Calculated properties

Ni$_3$P [No. 63] by r2SCAN -> volume 10.7 Å³ per atom [experiment: Ni3P (I-4): volume = 10.98 Å³/atom (diffraction)]
K$_3$PS$_4$ [No. 62] by r2SCAN+rVV10 -> u$_{rms}$(K) along a at 298 K 0.159 Å, b-axis RMS displacement of K at 298 K 0.182 Å, K c-axis RMS displacement at 298 K 0.157 Å, u$_{rms}$(P) along a at 298 K 0.112 Å, b-axis RMS displacement of P at 298 K 0.121 Å, P c-axis RMS displacement at 298 K 0.112 Å